First-principles data

PBEsol predicts that Ni_Ti in Sr3HfTi2O9 (space group Cmmm) (sublattice concentration 1/4) has an a-axis length of 5.550 Å, a cell length b of 16.65 Å, a c lattice constant of 3.969 Å, an avg. dopant–NN distance (6 neighbors) of 1.901 Å and an atomic volume change ΔΩ/Ω_0 of -2.048 %.
r2SCAN gives Al3AsP2 (space group P3m1) an a-axis length of 3.916 Å and a c lattice constant of 9.595 Å.
PBE+D3(BJ) gives Li3AlGa2S6 (space group C2) an a-axis length of 11.23 Å, a cell length b of 5.511 Å, a c lattice constant of 7.378 Å, a density ρ of 2.825 g cm⁻³, a nearest-neighbor distance averaged over all atoms of 2.326 Å and a lattice angle β of the conventional cell of 102.3 °.
PBE+D3(BJ) gives ordered MoS1.5Se0.25Te0.25 (space group P3m1) an a-axis length of 3.205 Å and a c lattice constant of 24.69 Å.
PBE predicts that Si_In (4-fold site) in In2CS (space group R3m) (sublattice concentration 1/26) has an a-axis length of 3.836 Å, a c lattice constant of 20.12 Å, a mean shortest interatomic distance from the doping site of 1.802 Å and an atomic volume change ΔΩ/Ω_0 of -0.885 %.
PBE predicts that Sn_As (next to 6 Zr) in ordered Hf0.5Zr0.5As (space group P-6m2) (sublattice concentration 1/16) has an a-axis length of 3.834 Å, a c lattice constant of 12.91 Å, an avg. dopant–NN distance (6 neighbors) of 2.916 Å and an atomic volume change ΔΩ/Ω_0 of 1.228 %.
PBEsol predicts that LaCuGa3 (space group I4mm) has an a-axis length of 4.249 Å and a c lattice constant of 10.29 Å. When it is measured, a = 4.284, c = 10.448 Å (293 K, diffraction).
PBEsol gives N_C (next to 3 Hf and 3 Nb) in TiHfNbC3 (space group P3m1) (with 8.33% nitrogen) an a-axis length of 3.150 Å, a c lattice constant of 7.675 Å, an avg. dopant–NN distance (6 neighbors) of 2.264 Å and an atomic volume change ΔΩ/Ω_0 of -0.396 %.
PBEsol predicts that ordered In0.8Ga0.2P (space group Imm2) has an a-axis length of 4.091 Å, a cell length b of 20.48 Å, a c lattice constant of 5.790 Å, a density ρ of 4.682 g cm⁻³, a nearest-neighbor distance averaged over all atoms of 2.470 Å and a min. internuclear distance of 2.363 Å.
rev-vdW-DF2 predicts that Sb substituting for Te in WMoSe2Te2 (space group P-6m2) (25% Sb) has an a-axis length of 3.375 Å, a c lattice constant of 13.75 Å, an avg. dopant–NN distance (3 neighbors) of 2.859 Å and an atomic volume change ΔΩ/Ω_0 of -1.027 %.
PBE predicts that Fe_Al in CaAl2Si2 (space group P-3m1) (sublattice concentration 1/12) has an a-axis length of 4.136 Å, a c lattice constant of 7.107 Å, an avg. dopant–NN distance (4 neighbors) of 2.414 Å and an atomic volume change ΔΩ/Ω_0 of -1.001 %.
PBEsol predicts that Fe (space group Fm-3m) (remark: doubtful) has an a-axis length of 3.402 Å, a density ρ of 9.418 g cm⁻³, a nearest-neighbor distance averaged over all atoms of 2.406 Å and a min. internuclear distance of 2.406 Å. Measurements on Fe (Fm-3m) find a = 3.577 Å (nanostructure). Measurements on Fe (α, bcc, Im-3m) find a density of 7.87 g/cm³ (298 K).
LDA predicts that a slab cut parallel to the (010) plane of InSb (slab thickness of about 9 Å) has an a-axis length of 3.111 Å, a cell length b of 5.814 Å, a nearest-neighbor distance averaged over all atoms of 2.954 Å and a distance between the outermost atomic planes of 5.879 Å.
PBE gives Si_As (site 2 of 3) in W2As3 (space group C2/m) (with 8.33% silicon) an a-axis length of 13.44 Å, a cell length b of 3.284 Å, a c lattice constant of 9.671 Å, an avg. dopant–NN distance (4 neighbors) of 2.564 Å and an atomic volume change ΔΩ/Ω_0 of -0.978 %.
r2SCAN gives LiMg2Pt (space group Fm-3m) an a-axis length of 6.369 Å.
PBEsol predicts that S_N (next to 1 Al and 5 Sc) in ordered Sc0.75Al0.25N (space group Cmmm) (sublattice concentration 1/16) has an a-axis length of 6.253 Å, a cell length b of 8.868 Å, a c lattice constant of 3.139 Å, an avg. dopant–NN distance (6 neighbors) of 2.373 Å and an atomic volume change ΔΩ/Ω_0 of 3.275 %.